Computed values

According to PET-OMat-S (machine-learned potential), Co2NiSi6 (space group I4/mmm) has a volume of 12.9 Å³ per atom. At the rev-vdW-DF2 level, Mo4SSeTe6 (space group P3m1) (biaxially strained by +3% in the (10-10) plane) shows a volume of 24.9 Å³ per atom. At the PET-MAD-S 1.6 (machine-learned potential) level, SnSiC2 (space group P63mc) shows a volume of 13.2 Å³ per atom. At the PET-OMAD-S (machine-learned potential) level, ZrS2 (space group P42/nmc) shows a volume of 20.1 Å³ per atom. At the DFT-PBEsol level, BaMn2As2 (space group I4/mmm) (spin-polarized, FM) shows a volume of 19.6 Å³ per atom. According to DFT (LDA), inverse perovskite Ba3PbO (space group Pm-3m) has a volume of 30.9 Å³ per atom. In experiments on it, the volume is 32.54 Å³/atom (diffraction). At the rev-vdW-DF2 level, 1T-HfSe2 (space group P-3m1) shows a volume of 25.2 Å³ per atom. According to vdW-DF-cx, rock-salt HfC has a volume of 12.4 Å³ per atom.